Cs2O6IBr [Cm], -3% biaxial strain in the (001) plane by PBEsol → lattice constant a 6.346 Å, unit-cell parameter b 6.262 Å, unit-cell edge length c 9.587 Å, theoretical density 4.957 g/cc, ⟨dNN⟩ 2.029 Å, shortest O–neighbor distance in the first coordination shell 1.678 Å
TiN [Fm-3m], on the lattice of HfN by WC → density of states within about 0.2 eV of the Fermi energy 0.568 states/eV per atom, average vF 5.607 10⁵ m/s
zinc-blende CuCl [F-43m], +4.5% uniaxial strain along [110] by GFN1-xTB (tight binding) → ΔE vs. the undeformed cell 5.022 meV atom⁻¹, uniaxial stress (tension positive) 1.787 GPa
nickel disilicide [I4/mcm, #140], +2.4% biaxial strain in the (001) plane by rVV10 → density of states within about 0.2 eV of the Fermi energy 0.386 states/eV per atom, ΔE vs. the undeformed cell 13.94 meV atom⁻¹
ZrSi5N8 [I-4], -1.5% biaxial strain in the (001) plane by optB86b-vdW → computed bandgap energy 3.38 eV
TiVSi4 [Amm2, #38], -1.2% biaxial strain in the (010) plane by SevenNet-l3i5 (machine-learned potential) → ΔE vs. the undeformed cell 1.872 meV atom⁻¹, mean biaxial stress (tension positive) -1.819 GPa
1T-FeCl2 [P-3m1] by rev-vdW-DF2 → magnetization M 1.33 μB/atom; vs expt.: FeCl2 (R-3m): saturation moment per atom 1.467 μB (single crystal, in a saturating field, 4.2 K, saturation magnetisation above the metamagnetic transition)
MgCd2ZnS4 [P3m1, #156], -1.2% uniaxial strain along [11-20] by HSE06@PBE → computed minimum direct energy gap 2.600 eV
CoPtPdNi [Pmmm, #47] by PET-OMat-S (machine-learned potential) → K0 176 GPa
scrutinyite (lead dioxide) by LDA (remark: doubtful: it relaxed to a cell whose proportions differ from the given one's by over 8%) → volume per atom 13.1 A^3/atom; vs expt.: volume 13.49 Å³/atom (diffraction)
Fe2Co2N [P4/mmm, #123] by LAK → magnetization M 1.82 μB/atom
1T-palladium ditelluride by rev-vdW-DF2 (remark: without LO-TO splitting) → highest phonon wavenumber at q = 0 (without LO–TO splitting) 177 1/cm
strontium subnitride [R-3m, #166], on the lattice of Ca2N by PBEsol → computed bandgap energy 0.00 eV
Co5Pd [P-3m1, #164], -1.6% uniaxial strain along [1-100] by PBEsol → volume per atom 11.1 A^3/atom
Zn6S2Se3Te [P3m1, #156] by r2SCAN → conduction-band effective mass 0.15 m₀
Al2SeS [P-6m2, #187] by PBEsol+D3 → computed minimum direct energy gap 2.241 eV